Calculated properties

According to HISS, the (100) surface of Ba2AuSe (space group Cmcm) (11.3 Å film) has a calculated VBM–CBM gap of 0.00 eV.

At the HSE06 level, the neutral V_{As} defect (site 6 of 8) in Al1 As4 In3 (space group R3m, No. 160) (48-atom cell, from the pure elements) (remark: doubtful) shows a formation enthalpy of 2.99 eV.

At the LDA level, an Au2 Sn1(101) slab (space group I4/mmm, No. 139) (13.6 Å film) (remark: doubtful: it includes the strain energy of another functional's geometry) shows a surface formation energy of 0.83 J m-2.

At the r²SCAN level, the Sb_{Te} defect (site 5 of 5) in Ge2 S1 Sn4 Te5 (space group P3m1, No. 156) (1 in 20) shows an average distance from the dopant site to its 6 nearest neighbors of 3.078 Å and a ΔV/V (per-atom volumes) of -0.262 %.

According to r²SCAN, a neutral Zr vacancy in Zr3MnAl3Si2 (space group P-62m) (27-atom cell, from the pure elements) has a formation enthalpy of 2.33 eV.

At the GGA-PBEsol level, a (001) slab of Ba1 Ca1 Sn1 (about 10 Å thick, with Pd for the outermost Ba) shows a mean NN distance of 2.918 Å, a distance between the outermost atomic planes of 6.554 Å and a distance from a substituent to the closest unsubstituted atom of the slab of 2.722 Å.

According to GGA-PBEsol, a Bi1 Ga1 Te2(10-10) slab (space group R-3m, No. 166) (3.8 Å film) has a surface formation energy of 0.44 J m-2.

At the HSE06 level, a Cs2 Sn1 Te4 Zn1(100) slab (space group I-42m, No. 121) (9.0 Å film) shows a calculated VBM–CBM gap of 2.21 eV.

At the GGA-PBEsol level, a neutral Mo vacancy in MgMoO4 (space group Cmcm) (36-atom cell) (remark: doubtful) shows a calculated largest gap near EF of 1.297 eV. In the lab, MgMoO4 (C2/m) shows an optical gap of 4.97 eV (the energy at which the edge's Urbach tails converge, from 100 to 500 K, by optical absorption, on a single crystal).

According to GGA-PBEsol, Si substituting for O (next to 1 Mg and 3 Nb) in Mg3Nb6O11 (space group P-3m1) (1 in 22) has a ΔE_sub of 7.36 eV.

According to LDA, Al2 Ca2 Ga1 (space group C2/m, No. 12) has an average DOS within approximately ±0.4 eV of the Fermi level of 0.486 states/eV per atom.

According to TM, a neutral P-on-Al antisite (3-fold site) in Al2B2P3Sb (space group R3m) (32-atom cell, from the pure elements) (remark: doubtful: it includes the strain energy of another functional's geometry) has a formation enthalpy of 2.29 eV.

At the HSE06+D3(BJ) level, Cd1 O8 Sn6 Zn1 (space group Pm, No. 6) shows an average DOS within approximately ±0.4 eV of the Fermi level of 0.101 states/eV per atom.

According to GGA-PBEsol, Br4 H1 K5 (space group I4/mmm, No. 139) has a C33 of 34.90 GPa, a C44 of 5.39 GPa, a ν (Hill average) of 0.265, a polycrystalline longitudinal elastic wave velocity vl of 3.189 km/s, a transverse elastic wave velocity in the polycrystal of 1.802 km/s and a Debye temperature ΘD from the average sound velocity of 185.1 K.

According to GGA-PBEsol, the neutral V_{Ga} defect in Au1 Ga2 Se4 (space group P-42m, No. 111) (28-atom cell) has an average DOS within approximately ±0.4 eV of the Fermi level of 0.372 states/eV per atom.

According to HISS, an Al1 Co1 La2 O6(11-20) slab (space group R-3, No. 148) (10.7 Å film) has a calculated minimum direct band gap of 4.128 eV.

According to HSE06, a neutral Ca vacancy in CaMnAsH (space group P4/nmm) (32-atom cell, from the pure elements) (remark: doubtful: it includes the strain energy of another functional's geometry) has a formation enthalpy of 4.36 eV.

At the HSE06 level, the (110) surface of CsPdBr3 (space group C2/c) (12.7 Å film) (remark: doubtful: it includes the strain energy of another functional's geometry) shows a surface formation energy of 0.09 J m-2.

At the HSE12 level, a 2D slab of orthorhombic CuGeO3 (2 layers) (remark: not the ground state) shows a calculated VBM–CBM gap of 3.96 eV. Experiment gives bulk CuGeO3 (orthorhombic chain germanate, Pmma) a band gap of 3.5 eV (optical absorption).

According to r²SCAN, a neutral W vacancy in WFePd6 (space group P4/mmm) (32-atom cell) has an average DOS within approximately ±0.4 eV of the Fermi level of 0.609 states/eV per atom, a spin polarization near the Fermi level of -35.14 %, a total magnetization of the cell of 18.67 μB and a largest single-site spin moment (m_max) of 3.677 μB.

According to HSE06, the (10-10) surface of Ti2Cu3Si (space group P63/mmc) (4.2 Å film) (remark: doubtful) has a workfunction of 4.01 eV.

According to HISS, a Mg8 Si1 Sn3(111) slab (space group Pm-3m, No. 221) (7.7 Å film) has a valence band maximum below the vacuum level of 3.78 eV.

At the GGA-PBEsol level, a Co1 Fe1 Mn1 Ni1(100) slab (space group I-4m2, No. 119) (6.9 Å film) (remark: doubtful) shows a mean NN distance of 2.417 Å, a z_max − z_min of the slab's atomic positions of 5.606 Å and a shortest interatomic contact of 2.399 Å.

According to r²SCAN, the Nb_{V} defect in Co1 Ta2 V3 (space group R-3m, No. 166) (1 in 12) has an average DOS within approximately ±0.4 eV of the Fermi level of 1.031 states/eV per atom.

At the r²SCAN level, TiMnGaC (space group P-6m2) shows an a-axis length of 2.991 Å and a unit-cell parameter c of 12.74 Å.

At the PET-OMAD-S (machine-learned potential) level, Ca2 H1 N1 (space group Fd-3m, No. 227) shows a polycrystalline longitudinal elastic wave velocity vl of 6.088 km/s, a transverse elastic wave velocity in the polycrystal of 3.324 km/s and a Debye temperature ΘD from the average sound velocity of 442.3 K.

At the HSE06 level, Se substituting for S (next to 6 Pb) in Pb3Sn2S5 (space group C2/m) (1 in 15) (remark: doubtful: the cells may differ in a second way, such as a distortion that only some of them made, so their differences needn't come from the stated change) shows a calculated largest gap near EF of 0.359 eV and a calculated gap between the highest occupied and lowest unoccupied levels of 0.359 eV.

At the GGA-PBEsol level, an Ag6 Au2 Mn1(001) slab (space group C2/m, No. 12) (18.1 Å film) shows a surface formation energy of 1.11 J m-2.

According to optB86b-vdW, the (110) surface of orthorhombic NiGe (space group Pnma) (7.2 Å film) has a workfunction of 4.62 eV.

At the LDA level, an Ag1 Hf1 In1 Pd1(110) slab (space group F-43m, No. 216) (11.6 Å film) shows an average DOS within approximately ±0.2 eV of the Fermi level of 0.613 states/eV per atom.

At the HSE06 level, the (010) surface of FeSeS (space group P21/c) (5.5 Å film) shows a surface formation energy of 1.09 J m-2.

According to PBEsol+D3, the neutral Te_{i} defect in S1 Te3 Zn4 (space group Amm2, No. 38) (32-atom cell, from the pure elements) (remark: doubtful: it includes the strain energy of another functional's geometry) has a formation enthalpy of 1.47 eV.